Simulation summary

formula, symmetry, case, functional, result, expt.
trigonal Ce2GeCl2, P-3m1, -, r²SCAN+D3(BJ), average DOS within approximately ±0.2 eV of the Fermi level 3.344 states/eV per atom; spin polarization near the Fermi level 94.44 %; maximum atom-resolved spin moment 0.806 μB, -
tetragonal TiMnPd6, P4/mmm, at 10 GPa, PBEsol, average DOS within approximately ±0.2 eV of the Fermi level 0.694 states/eV per atom; spin polarization near the Fermi level 24.12 %; polycrystalline shear modulus in the Voigt-Reuss-Hill approximation 95.68 GPa; modulus of elasticity (Hill average) 253.7 GPa; C11 315.9 GPa; C12 205.7 GPa, -
tetragonal La2Fe2O3S2, I4/mmm, magnetic moments reversed on every other (101) plane, AM05, average DOS within approximately ±0.2 eV of the Fermi level 0.762 states/eV per atom; maximum atom-resolved spin moment 2.913 μB, "La2Fe2O3S2 (anti-Sr2MnO2Mn2Sb2 type, tetragonal, I4/mmm): ordered moment = 3.3 μB (for Fe, 1.8 K, neutron powder diffraction)"
Nb8Ru, I4/mmm, -, r²SCAN, average DOS within approximately ±0.2 eV of the Fermi level 0.963 states/eV per atom, -
orthorhombic Ru4Co2PdNi, Amm2, cell parameters taken from Fe4Co2PdNi, HSE06, average DOS within approximately ±0.2 eV of the Fermi level 0.603 states/eV per atom; spin polarization near the Fermi level 18.42 %; maximum atom-resolved spin moment 2.120 μB, -
hexagonal Sc2TiO, P6_3/mmc, cell parameters taken from Sc2ZrO, WC, average DOS within approximately ±0.2 eV of the Fermi level 1.042 states/eV per atom, -
trigonal TiRuNi2Si5, P3m1, -, PBEsol, average DOS within approximately ±0.2 eV of the Fermi level 0.306 states/eV per atom, -
Ti2InN MAX phase, -, -, r²SCAN, average DOS within approximately ±0.2 eV of the Fermi level 0.532 states/eV per atom, -